Experiment gives BiFeO3 (R3c) a volume of 12.47 Å³/atom (295 K, diffraction).
Q: What does PBEsol give for BiFeO3 (space group R3c, no. 161) (remark: not the ground state)?
A: The average volume per atom is 11.5 Å^3/atom.

Q: What does rev-vdW-DF2 give for WMo3Te8 (space group Imm2) (-1% biaxial strain in the (010) plane)?
A: The hole effective mass mh* harmonically averaged over directions is 0.663 m_0 and the direction-averaged in-plane stress σip (positive for tension) is -1.560 GPa.

Q: What does HSEsol give for antiperovskite Ca3SnO?
A: The theoretical VBM–CBM gap is 0.35 eV.

Q: What does r2SCAN give for V2HfTa2C5 (space group Immm, no. 71) (biaxial ε∥ = -1.6%, (010) plane) (remark: doubtful: the k-mesh, or the interpolation on it, may be too coarse)?
A: The density of electronic states g(E) within roughly 0.2 eV on either side of the Fermi level is 0.357 states/eV per atom.

Q: What does PBE give for a nanosheet of Sb2SSeTe (+3% in-plane biaxial strain) (remark: doubtful)?
A: The valence band maximum below the vacuum level is 5.20 eV.

Q: What does PBEsol give for Ag2Mn3VO8 (space group R-3m, no. 166)?
A: The magnetization M is 0.73 μB/atom.

Q: What does LDA give for a sheet of TiSnS2Se2 (remark: doubtful)?
A: The E_vac − EF is 6.02 eV.

Q: What does r2SCAN give for Ga3Al3As5Sb (space group P3m1, no. 156)?
A: The elastic stiffness constant C33 is 145.9 GPa, the elastic stiffness constant C44 is 38.52 GPa, the Poisson's ratio νH in the Hill approximation is 0.242, the HV (empirical estimate) is 6.598 GPa, the polycrystalline longitudinal elastic wave velocity vl is 5.298 km/s and the S-wave velocity of the polycrystalline material is 3.090 km/s.

Task: estimate the PBEsol result for BiSb (space group R3m, no. 160) (remark: without LO-TO splitting).
Answer: highest phonon wavenumber at q = 0 (without LO–TO splitting) 121 cm^-1

Q: What does PBEsol give for Ge3Si11 (space group Imm2, no. 44) (uniaxial strain ∥ [100]: +3%, transverse dimensions constant)?
A: The strain energy per atom is 9.599 meV/atom and the σ (uniaxial, tension positive) is 4.916 GPa.

Task: estimate the PET-OMat-S (machine-learned potential) result for Al8As5Sb3 (space group Cm, no. 8).
Answer: average volume per atom 25.9 Å^3/atom

Task: estimate the PBEsol result for Li8CoO6 (space group P63cm, no. 185).
Answer: magnetization M 0.33 μB/atom

Q: What does PBEsol give for Li2RuAl (space group F-43m, no. 216)?
A: The density of electronic states g(E) within roughly 0.2 eV on either side of the Fermi level is 0.380 states/eV per atom, the mean Fermi speed is 5.773 10⁵ m/s, the arithmetic mean of the Voigt and Reuss shear moduli is 41.19 GPa, the aggregate Young's modulus Y (VRH) is 107.3 GPa, the elastic stiffness constant C11 is 116.9 GPa and the elastic stiffness constant C12 is 77.07 GPa.

Q: What does PBEsol give for WMoS6 (space group P4/mmm, no. 123) (external pressure of 4 GPa)?
A: The length of lattice vector a is 4.576 Å, the c is 9.158 Å, the calculated density is 4.088 g/cm^3, the mean nearest-neighbour distance is 2.287 Å and the mean distance between the sulfur site and the 2 closest atoms is 2.289 Å.

Measurements on NaNbO3 (Pbcm) find a volume of 11.92 Å³/atom (diffraction).
Q: What does r2SCAN+rVV10 give for NaNbO3 (space group R3m, no. 160)?
A: The average volume per atom is 12.3 Å^3/atom.

Q: What does PBEsol give for RuIrCo2 (space group C2/m, no. 12) (uniaxial strain ∥ [010]: +1.6%, transverse dimensions constant)?
A: The density of electronic states g(E) within roughly 0.2 eV on either side of the Fermi level is 1.486 states/eV per atom, the mean Fermi speed is 3.226 10⁵ m/s, the spin polarization near the Fermi level is -9.44 % and the max. atomic spin moment ms is 1.327 μB.

Task: estimate the LDA result for SnReSe4 (space group P2/m, no. 10).
Answer: density of electronic states g(E) within roughly 0.2 eV on either side of the Fermi level 0.818 states/eV per atom, spin polarization near the Fermi level 5.95 % and max. atomic spin moment ms 0.163 μB

Task: estimate the AM05 result for Cd4SSe2Te (space group Cm) (-2% uniaxial strain along [010]).
Answer: electron effective mass m* 0.06 m_0

Task: estimate the PBEsol result for FeNiB2 (space group I-4m2, no. 119) (biaxial ε∥ = -3.6%, (001) plane).
Answer: magnetization M 0.31 μB/atom

Q: What does GLLB-SC give for Ge3Si3N8 (space group P-6, no. 174) (remark: doubtful)?
A: The hole effective mass mh* harmonically averaged over directions is 7.839 m_0.

Task: estimate the rev-vdW-DF2 result for Mo4SSe7 (space group Pm, no. 6).
Answer: theoretical VBM–CBM gap 0.84 eV

Q: What does PBEsol give for beta-MnB (external pressure of 4.5 GPa)?
A: The density of electronic states g(E) within roughly 0.2 eV on either side of the Fermi level is 0.598 states/eV per atom, the spin polarization near the Fermi level is 32.43 % and the max. atomic spin moment ms is 1.699 μB.

Q: What does MACE-MPA-0 (machine-learned potential) give for InAlP2 (space group P-4m2, no. 115) (-1% uniaxial deformation along [001])?
A: The lowest ω_opt(Γ) (< 0 if imaginary) is 110.1 cm^-1.

Q: What does PBE give for TiVWGe6 (space group P2, no. 3) (-1.2% uniaxial deformation along [010])?
A: The distance from Ti to its farthest first-shell neighbor is 2.866 Å and the ⟨ε⊥⟩ is 0.248 %.